Simulation summary

[r2SCAN+D4] PbFCl-type NdSeF: K_0 = 97 GPa
[r2SCAN] KGe2N3 (space group Cmc21): K_0 = 157 GPa
[r2SCAN] V2NbO7 (space group Pa-3): K_0 = 85 GPa
[r2SCAN] Cd3BeTe4 (space group P-43m): K_0 = 44 GPa
[r2SCAN] In3PS3 (space group Cmc21): K_0 = 36 GPa
[r2SCAN+rVV10] PtCuSbS3 (space group P212121): K_0 = 72 GPa
[r2SCAN] In9Ni2K (space group P6/mmm): K_0 = 51 GPa
[r2SCAN] Y3O4Br (space group Cmcm): K_0 = 112 GPa
[r2SCAN] LaNi2B2 (space group C2/c): K_0 = 153 GPa
[r2SCAN] Cu22Si7 (space group Fm-3m): K_0 = 144 GPa
[r2SCAN+D4] ScAsTe (space group Pnma): K_0 = 76 GPa
[r2SCAN+rVV10] InCa2N (space group Cmcm): K_0 = 50 GPa
[r2SCAN+rVV10] HfZnN2 (space group P3m1): K_0 = 205 GPa
[r2SCAN] rubidium tetraperoxoniobate (Rb3Nb(O2)4) (space group I-42m): K_0 = 34 GPa
[r2SCAN] AlY2Ge2Si (space group Pnma): K_0 = 78 GPa
[r2SCAN] Zn3Rh2Ni (space group P-3m1): K_0 = 187 GPa
[r2SCAN] ThAl2 (space group P6/mmm): K_0 = 91 GPa
[r2SCAN] CsZnAuSe2 (space group Cmme): K_0 = 23 GPa
[r2SCAN] Sr2SF2 (space group P-3m1): K_0 = 62 GPa
[r2SCAN] GaAgLi3 (space group P21/m): K_0 = 40 GPa
[r2SCAN] zirconium titanate (ZrTiO4) (space group P21212): K_0 = 208 GPa; vs measured: ZrTiO4 (columbite-type (alpha-PbO2), disordered cations, Pbcn): bulk modulus = 144 GPa (ceramic, 300 K, high-pressure x-ray diffraction)
[r2SCAN+rVV10] Y2GeAs (space group Cmcm): K_0 = 83 GPa
[r2SCAN] caesium hypophosphite (CsH2PO2) (space group Pnma): K_0 = 12 GPa
[r2SCAN] Sn2Ti5C3 (space group R-3m): K_0 = 161 GPa